{"compound": "TlInAsBr", "space_group": "Fmmm", "system": "on the lattice of TlInAsI", "method": "DFT-PBE", "calculated electronic band gap [eV]": 0.00}
{"compound": "Hg8SSe3Te4", "space_group": "C2/m", "method": "PET-MAD-S 1.6 (machine-learned potential)", "volume per atom [A^3/atom]": 25.8}
{"compound": "hexagonal Eu2O3", "system": "with the lattice vectors of Pr2O3", "method": "DFT-PBE", "near-Fermi-level density of states (DOS, window half-width ≈ 0.2 eV) [states/eV per atom]": 1.572, "spin polarization near the Fermi level [%]": 100, "largest single-site spin moment (m_max) [μ_B]": 6.117}
{"compound": "Co2Pd3Si10", "space_group": "I4/mmm", "system": "-1.6% equibiaxial strain in (001)", "method": "MACE-MPA-0 (machine-learned potential)", "volume per atom [A^3/atom]": 14.8}
{"compound": "NiPd", "space_group": "R-3m", "method": "DFT-PBEsol", "near-Fermi-level density of states (DOS, window half-width ≈ 0.2 eV) [states/eV per atom]": 1.596, "average band velocity magnitude at E_F [10⁵ m/s]": 2.939, "spin polarization near the Fermi level [%]": -76.06, "largest single-site spin moment (m_max) [μ_B]": 0.797, "polarization-averaged intraband plasma energy [eV]": 6.769, "Drude ħω_p (ab-plane component) [eV]": 6.756}
{"compound": "CsCl-type CuZr", "system": "-1% equibiaxial strain in (111)", "method": "LDA+SOC", "remark": "doubtful: the average over energy may be far from the value at the Fermi level itself, and can even change the other way", "near-Fermi-level density of states (DOS, window half-width ≈ 0.2 eV) [states/eV per atom]": 1.343}
{"compound": "TiAgAl2", "space_group": "P4/mmm", "system": "pressure: 1.5 GPa", "method": "DFT-PBE", "near-Fermi-level density of states (DOS, window half-width ≈ 0.2 eV) [states/eV per atom]": 0.490, "average band velocity magnitude at E_F [10⁵ m/s]": 4.507}
{"compound": "MnN", "space_group": "I-4m2", "method": "LAK", "total magnetic moment per atom [μB/atom]": 0.00}
{"compound": "SnGe3SSe3", "space_group": "Pmm2", "system": "pressure: 2 GPa", "method": "DFT-PBEsol", "longest Se–X distance (X = first-shell neighbor) [Å]": 3.006, "relative volume change [%]": -3.585}
{"compound": "In5GaAs6", "space_group": "P31m", "method": "DFT-r2SCAN", "volume per atom [A^3/atom]": 27.4}
{"compound": "Sn3TeSe3S2", "space_group": "R3", "method": "DFT-r2SCAN", "directional harmonic mean hole mass ⟨1/m_h*⟩⁻¹ [mₑ]": 1.006}
{"compound": "TiHfS3Se", "space_group": "P3m1", "method": "PBE+D3(BJ)", "enthalpy of formation [eV per atom]": -1.46}
{"compound": "Al2O3", "space_group": "R-3", "system": "under uniaxial strain of +1% in the [0001] direction", "method": "DFT-PBEsol", "average strain perpendicular to the loading direction [%]": -0.124}
{"compound": "Sc3InN4", "space_group": "C2/m", "system": "at 6 GPa", "method": "DFT-PBE", "remark": "without LO-TO splitting", "highest Γ-point phonon frequency [cm-1]": 618}
{"compound": "Hf4C3N", "space_group": "Pm-3m", "system": "+1.6% equibiaxial strain in (001)", "method": "CHGNet 0.3.0 (machine-learned potential)", "strain energy E_s [meV atom⁻¹]": 8.120, "⟨σ_∥⟩ (tension positive) [GPa]": 5.922}
{"compound": "Ge2VSbTe5", "space_group": "P3m1", "method": "rev-vdW-DF2", "enthalpy of formation [eV per atom]": -0.11}
{"compound": "In3P2As", "space_group": "I-4m2", "method": "MACE-MPA-0+D3(BJ) (machine-learned potential)", "compression modulus [GPa]": 68}
{"compound": "Au2PbHfO4", "space_group": "P-3m1", "method": "MACE-MPA-0 (machine-learned potential)", "minimum optical phonon frequency ω_min at the Γ point (imaginary modes negative) [cm-1]": -30.77}
{"compound": "Sn3SeO6", "space_group": "P-1", "system": "-0.8% equibiaxial strain in (001)", "method": "DFT (LDA)", "conduction-band effective mass [mₑ]": 0.67}
{"compound": "Ge7Si5", "space_group": "R3", "method": "DFT-r2SCAN", "calculated E_g^dir [eV]": 0.669}
{"compound": "AgBiO2", "space_group": "P4mm", "method": "MACE-MPA-0 (machine-learned potential)", "remark": "doubtful: it includes the strain energy of another functional's geometry", "enthalpy of formation [eV per atom]": -0.70}
{"compound": "heazlewoodite (Ni3S2)", "method": "DFT (LDA)", "volume per atom [A^3/atom]": 12.5, "experiment": "volume 13.60 Å³/atom (diffraction)"}
{"compound": "Ga2AlSb3", "space_group": "I-4m2", "method": "DFT-PBE", "compression modulus [GPa]": 47}
{"compound": "stannite-type Cu2CoSiS4", "method": "optB88-vdW", "near-Fermi-level density of states (DOS, window half-width ≈ 0.4 eV) [states/eV per atom]": 0.373, "largest single-site spin moment (m_max) [μ_B]": 2.080}